Simulation summary

DFT-HSE06 predicts that T′-La₂PdO₄ [I4/mmm, tetragonal] has a volume of 14.7 Å³/atom. Experiment gives it a volume of 14.82 Å³/atom (diffraction).